Simulation summary

Crystal & Symmetry & System & Method & Remark & Volume [Å³/atom] & experiment \\
\hline
B1 ZrN & - & - & PBE & - & 12.1 & volume = 11.99 Å³/atom (diffraction) \\
CuCl & I41/amd & - & PBEsol & - & 20.2 & CuCl (P63mc): volume = 21.25 Å³/atom (diffraction) \\
B2 AuCd & Pm-3m & +1.6% biaxial strain in the (001) plane & PET-MAD-S 1.6 (machine-learned potential) & - & 18.8 & unstrained AuCd (Pm-3m): volume = 18.30 Å³/atom (diffraction) \\
WMoSi & P3m1, trigonal & - & PBEsol & - & 14.8 & - \\
ZrTiC₂ & R-3m, rhombohedral & - & PET-OMAD-S (machine-learned potential) & - & 11.3 & - \\
2H-CuAlO₂ & P6₃/mmc, hexagonal & at 4 gigapascals & PET-OMAD-S (machine-learned potential) & - & 9.7 & CuAlO2 (P63/mmc) at ambient pressure: volume = 9.99 Å³/atom (diffraction) \\
TiVMnCu & P4mm, tetragonal & - & PET-OMat-S (machine-learned potential) & - & 13.1 & - \\
CaF2 & Fm-3m & +1% biaxial strain in the (001) plane & SevenNet-0+D3(BJ) (machine-learned potential) & - & 13.9 & unstrained CaF2 (Fm-3m): volume = 13.58 Å³/atom (diffraction) \\
GaScInN₃ & P3m1, trigonal & - & PBE & - & 11.5 & - \\
NaNdO₂ & I4₁/amd, tetragonal & - & r2SCAN & not the ground state & 15.1 & - \\
HfSnSe₄ & P-3m1, trigonal & - & PBE+D3(BJ) & - & 25.0 & - \\
In3P2Sb & Imm2 & - & PBE+D3(BJ) & - & 28.7 & - \\
HfZr₂O₆ & C2, monoclinic & [001] axis strained uniaxially by -3% & PET-OMAD-S (machine-learned potential) & - & 24.6 & - \\
Ta₂NbTiC₃ & R3m, rhombohedral & at 10 gigapascals & PBE & - & 11.8 & - \\
3R-MoTe2 & R3m & - & rVV10 & - & 26.7 & MoTe2 (P63/mmc): volume = 24.96 Å³/atom (diffraction) \\
RhIrO₄ & Cmmm, orthorhombic & [001] axis strained uniaxially by +1.6% & PBEsol & - & 10.4 & - \\
CaBGeN & P4/nmm & - & optB88-vdW & - & 14.5 & - \\
SrTb₂Fe₆As₆ & Immm, orthorhombic & - & PBE & - & 16.4 & - \\
HfZrCN & R3m & -1.2% biaxial strain in the (10-10) plane & PBEsol & - & 11.8 & - \\
Pb₂CaWO₆ & Fm-3m, cubic & - & PET-OMat-S (machine-learned potential) & - & 14.8 & - \\
MoO2 & Fd-3m & - & r2SCAN & - & 11.5 & MoO2 (P21/c): volume = 10.96 Å³/atom (diffraction) \\
CdSiN2 & P-6m2 & - & PBE+D3(BJ) & - & 14.5 & - \\
Cd₆S₄SeTe & P3m1, trigonal & - & MACE-MPA-0 (machine-learned potential) & - & 28.6 & - \\
Pb₅STe₄ & I4/mmm, tetragonal & at 3 gigapascals & GFN1-xTB (tight binding) & - & 27.8 & - \\